formula & space group & functional & formation enthalpy [eV atom⁻¹] & experimental value \\
\hline
cubic perovskite strontium titanium oxide & - & HSE06 & -3.27 & formation enthalpy = -1671 kJ/mol (298 K, Kubaschewski's thermochemical tables) \\
Ta4Se9 & R3m & r²SCAN+D4 & -0.77 & - \\
LaBiO & #129 & r²SCAN+rVV10 & -2.44 & - \\
Ba3Y2O6 & Cmce & r²SCAN & -3.24 & - \\
tungsten monophosphide & #187 & r²SCAN & -0.43 & - \\
ordered HgTe$_{0.5}$S$_{0.5}$ & #122 & r²SCAN+rVV10 & -0.17 & - \\
Y$_2$Bi$_4$O$_8$Te & #139 & r²SCAN+rVV10 & -2.11 & - \\
K$_3$Pd$_8$Hg & #8 & r²SCAN & -0.07 & - \\
Y$_2$RuCu & #225 & r²SCAN & -0.31 & - \\
Mg$_{22}$SnTe$_{24}$ & #38 & r²SCAN & -0.99 & - \\
ordered BeTe$_{0.25}$Se$_{0.75}$ & #25 & r²SCAN+rVV10 & -0.80 & - \\
stannic sulfate & #14 & HSE06 & -1.37 & Sn(SO4)2 (phase not stated): formation enthalpy = -393.4 kcal/mol (single crystal, 298 K) \\
germanium(II) sulfide & #60 & r²SCAN+rVV10 & -0.24 & GeS (Pnma): formation enthalpy = -69 kJ/mol (298 K) \\
gold monoiodide & #63 & rev-vdW-DF2 & 0.07 & AuI (P42/ncm): formation enthalpy = 0.2 kcal/mol (298 K) \\
CaTbScO4 & Pnma & r²SCAN & -3.67 & - \\
Fe$_5$As$_2$Te$_2$ & #84 & r²SCAN & -0.01 & - \\
SnSb2O3(TeO3) & C2/m & r²SCAN & -1.29 & - \\
copper aluminum telluride & #111 & r²SCAN+rVV10 & -0.33 & - \\
TlMo3Te3 & P63/m & r²SCAN+rVV10 & -0.34 & - \\
zirconium(IV) chloride & #18 & r²SCAN+rVV10 & -2.15 & ZrCl4 (P2/c): formation enthalpy = -962.32 kJ/mol \\
NaTi2(AsO4)3 & R-3c & r²SCAN & -2.10 & - \\
CsNi$_4$As$_2$ & #194 & r²SCAN & -0.30 & - \\
Ba$_3$ZnO$_4$ & #220 & r²SCAN & -2.41 & - \\
magnesium sulphide & #216 & r²SCANh & -1.68 & MgS (niningerite, Fm-3m): formation enthalpy = -348 kJ/mol (298.15 K) \\
Li$_3$Ag$_2$Sc$_3$In$_2$O$_{10}$ & #164 & r²SCAN & -2.41 & - \\
Ba$_2$ZrO$_3$ & #71 & r²SCAN & -2.88 & - \\
LuBiO$_2$ & #166 & PBEsol & -2.43 & - \\
Li$_6$TlSn$_8$Br$_{24}$ & #2 & HSEsol & -1.03 & - \\
Cs$_2$NaCeF$_6$ elpasolite & - & r²SCAN+U & -3.56 & - \\
Ta$_3$WS$_8$ & #28 & r²SCAN+rVV10 & -1.09 & - \\
Ti$_{15}$S$_{28}$ & #147 & r²SCAN+rVV10 & -1.55 & - \\
MgTiN$_2$ & #123 & r²SCAN & -1.43 & - \\